Calculated properties

crystal; space group; case; method; remark; volume [A^3/atom]; experiment
WNi7 intermetallic; P-6m2; -; PET-OMat-S (machine-learned potential); -; 11.3; -
Cd5Zn2Se3Te4; R3m; -; PET-OMAD-S (machine-learned potential); -; 29.8; -
Rb2Ag2HfSe4 (rubidium silver hafnium selenide); C222; -; DFT (PBEsol); -; 28.9; -
InGaAlTe3 (indium gallium aluminum telluride); Cm; (001) in-plane biaxial strain of +0.8%; r²SCAN+D3(BJ); -; 33.0; -
HfZrSi2C4; P3m1; (0001) in-plane biaxial strain of +1.5%; PET-OMAD-S (machine-learned potential); -; 13.4; -
Mg2Fe2Ge2N; C2/m; (010) in-plane biaxial strain of +1.5%; PET-MAD-S 1.6 (machine-learned potential); -; 14.2; -
Si; C2/m; -; Stillinger-Weber (force field); -; 21.1; Si (Fd-3m): volume 20.02 Å³/atom (298 K, diffraction)
H2TeNF5; P21; -; rev-vdW-DF2; -; 12.2; volume 12.69 Å³/atom (160 K, diffraction)
AgTl5 intermetallic; I4/mcm; -; HSE06 hybrid DFT; -; 29.2; -
LaNiO3 (lanthanum nickel oxide); R-3c; ε_[1-100] = +1.2%, uniaxial; DFT (PBEsol); -; 10.9; unstrained LaNiO3 (R-3c): volume 11.25 Å³/atom (diffraction)
TiNiCo2 intermetallic; P4/mmm; -; DFT (PBEsol); -; 11.1; -
Sc2CoAl4Ge2 (scandium cobalt aluminum germanide); I4/mmm; (100) in-plane biaxial strain of -2.4%; r2SCAN meta-GGA; -; 16.2; -
C2As2F12N2Te4; P21/c; at 0.5 GPa; rVV10; -; 18.0; -
Mn5Ni intermetallic; P-62m; -; optB88-vdW; -; 10.6; -
Ag2ZnSiO4; Pc; (010) in-plane biaxial strain of +0.5%; PET-OMAD-S (machine-learned potential); -; 12.8; unstrained Ag2ZnSiO4 (Pc): volume 12.98 Å³/atom (diffraction)
Ti3Ru2Cu intermetallic; P-3m1; -; r2SCAN meta-GGA; -; 14.4; -
Pb4Cu4TeSSe4; P-1; -2.4% biaxial strain in the (100) plane; vdW-DF3-opt2; -; 22.8; -
L12 VCo3; -; (001) in-plane biaxial strain of +0.8%; PET-OMat-S (machine-learned potential); -; 11.0; unstrained VCo3 (P6/mmm): volume 11.21 Å³/atom (diffraction)
TiNi4S4; I-42m; -; HSE12; -; 15.4; -
Sr2Ni4CuSb3 (strontium nickel copper antimonide); P-4m2; -; SevenNet-l3i5 (machine-learned potential); -; 19.8; -
Ag2Al intermetallic; Cmmm; -; EAM (force field); doubtful: it relaxed to a cell whose proportions differ from the given one's by over 8%; 16.8; -
Pu4As3P; Pm-3m; +1% biaxial strain in the (001) plane; DFT (PBEsol); -; 23.8; -
Li3MoO3Br3; R3; -; r2SCAN meta-GGA; -; 17.4; -
Ni7Cu2 intermetallic; P-31m; -; HSE06 hybrid DFT; doubtful: the cell isn't fully relaxed; 11.7; -